{"compound": "ordered KNa0.5Li0.5S0.5Se0.5", "space_group": "Pmm2", "system": "under biaxial strain of -1% in the (100) plane", "method": "WC", "volume [Å³ per atom]": 24.5}
{"compound": "MgAu2SnSe3Te", "space_group": "Cm", "method": "HSE06 hybrid DFT", "volume [Å³ per atom]": 28.5}
{"compound": "rhombohedral trinickel carbide", "system": "under biaxial strain of +1.2% in the (0001) plane", "method": "DFT (PBEsol)", "volume [Å³ per atom]": 9.6}
{"compound": "AgAl3", "space_group": "C2/c", "method": "DFT (PBEsol)", "volume [Å³ per atom]": 16.3}
{"compound": "V2Al", "space_group": "Cmcm", "system": "at 6 GPa", "method": "DFT (PBEsol)", "volume [Å³ per atom]": 13.2}
{"compound": "Pt5Ag", "space_group": "P4/mmm", "method": "MACE-MPA-0 (machine-learned potential)", "volume [Å³ per atom]": 16.0}
{"compound": "germanium disulphide (GeS2)", "space_group": "Fdd2", "method": "DFT (PBEsol)", "volume [Å³ per atom]": 27.5, "observed": "volume = 24.82 Å³/atom (diffraction)"}
{"compound": "Na3LaAc2Te6", "space_group": "C2/m", "method": "TM", "volume [Å³ per atom]": 34.8}
{"compound": "MoAs2", "space_group": "C2/m", "method": "PET-OMAD-S (machine-learned potential)", "volume [Å³ per atom]": 16.5, "observed": "MoAs2 (C2): volume = 16.77 Å³/atom (diffraction)"}
{"compound": "SrMgAu2Sn2", "space_group": "P-3m1", "method": "optPBE-vdW", "volume [Å³ per atom]": 24.8}
{"compound": "ordered GaAs0.25P0.75", "space_group": "P-43m", "method": "r2SCAN meta-GGA", "volume [Å³ per atom]": 20.8}
{"compound": "Al2ZrN2", "space_group": "C2/m", "method": "rVV10", "volume [Å³ per atom]": 12.0}